DFT results

rock-salt SrS in Fm-3m, [111] axis strained uniaxially by +1.2% | r2SCAN meta-GGA | atomic volume 27.8 A^3/atom [measured: unstrained SrS (Fm-3m): volume = 27.27 Å³/atom (diffraction)]
zinc-blende AlP in F-43m, (001) plane strained biaxially by -1.5% | PET-MAD-S 1.6 (machine-learned potential) | atomic volume 20.2 A^3/atom
Cs<sub>2</sub>AgSbCl<sub>6</sub> double perovskite, at 4 gigapascals | DFT (PBE) | atomic volume 28.5 A^3/atom [measured: Cs2AgSbCl6 (Fm-3m) at ambient pressure: volume = 30.32 Å³/atom (213 K, diffraction)]
B1 PbS, at 2 gigapascals | DFT-LDA | atomic volume 24.1 A^3/atom [measured: PbS (Fm-3m) at ambient pressure: volume = 25.86 Å³/atom (120 K, diffraction)]
AgMo in P4/nmm | r2SCAN meta-GGA | atomic volume 16.7 A^3/atom
Zr<sub>4</sub>CN<sub>3</sub> in P4/mmm | PW91 | atomic volume 12.4 A^3/atom
tetragonal CsAuBr₃ perovskite | PET-OMAD-S+D3(BJ) (machine-learned potential) | atomic volume 30.3 A^3/atom
2H-SiC in P63mc, +1.5% biaxial strain in the (0001) plane | GFN1-xTB (tight binding) | atomic volume 11.6 A^3/atom [measured: unstrained SiC (P63mc): volume = 10.34 Å³/atom (diffraction)]